Calculated properties

Ta4Sn4TeSe3 (I4mm) (+2% biaxial strain in the (001) plane, other dimensions held) was studied in TASK, where its density of states within about 0.4 eV of the Fermi level equals 0.342 states/eV per atom.
AgP2VS6 (P2/c) was studied in DFT-LDA, where its density of states within about 0.4 eV of the Fermi level equals 0.328 states/eV per atom, its spin polarisation near the Fermi level equals 22.90 % and its largest spin moment on one atom equals 1.162 μB.
Within BEEF-vdW, C12H16Cl2AuN4O2 (P-1) (at 4 GPa) (remark: doubtful: the average over energy may be far from the value at the Fermi level itself, and can even change the other way) is found to have a density of states within about 0.4 eV of the Fermi level of 0.073 states/eV per atom.
Within HSE06 hybrid DFT, In4AuIrCaSr (P1) is found to have a density of states within about 0.4 eV of the Fermi level of 0.382 states/eV per atom.
Nb2V6SiGe3 (C2) (on the lattice of Hf2V6SiGe3) was studied in r2SCAN meta-GGA, where its density of states within about 0.4 eV of the Fermi level equals 0.897 states/eV per atom.
PbSnFe (Ima2) (spins ferromagnetic) was studied in rMS-RPBEl, where its density of states within about 0.4 eV of the Fermi level equals 0.598 states/eV per atom, its spin polarisation near the Fermi level equals -31.52 % and its largest spin moment on one atom equals 2.747 μB.
SnGaPt4Y4 (P4/mnc) was studied in r2SCAN meta-GGA, where its density of states within about 0.4 eV of the Fermi level equals 0.518 states/eV per atom and its energy relative to the P4/m order equals -4.089 meV/atom.
PdNi11V2Ca2 (I4/mmm) (at 6 GPa) was studied in GGA-PBEsol, where its density of states within about 0.4 eV of the Fermi level equals 0.853 states/eV per atom.
Pt5Mn3 (P2/m) was studied in HISS, where its density of states within about 0.4 eV of the Fermi level equals 0.330 states/eV per atom and its largest spin moment on one atom equals 4.404 μB.
In3Pb7O2 (Cmmm) was studied in r2SCAN meta-GGA, where its density of states within about 0.4 eV of the Fermi level equals 0.393 states/eV per atom.
Within TPSS, TaMo3Se8 (P-3m1) is found to have a density of states within about 0.4 eV of the Fermi level of 0.505 states/eV per atom.
W3TaS7Te (P3m1) was studied in revTPSS, where its density of states within about 0.4 eV of the Fermi level equals 0.209 states/eV per atom.
Within GGA-PBEsol, Pd5Ti2Zr (P4/mmm) is found to have a density of states within about 0.4 eV of the Fermi level of 0.708 states/eV per atom and an energy relative to the Imm2 order of -7.561 meV/atom.
Experiment gives unstrained Nb2CoBa3O9 (P-3m1) an ordered moment of 1.02 μB (for Co, 0.244 K, neutron powder diffraction). Nb2CoBa3O9 (P-3m1) (+6.75% shear strain between [0001] and [11-20]) was studied in GAM, where its density of states within about 0.4 eV of the Fermi level equals 0.223 states/eV per atom, its spin polarisation near the Fermi level equals -99.93 % and its largest spin moment on one atom equals 2.614 μB.
Sn2AgSe3 (C2/m) (C2/m order) was studied in r2SCAN meta-GGA, where its density of states within about 0.4 eV of the Fermi level equals 0.354 states/eV per atom and its energy relative to the Immm order equals 6.998 meV/atom.
Cd12W (Im-3) was studied in AM05, where its density of states within about 0.4 eV of the Fermi level equals 0.410 states/eV per atom.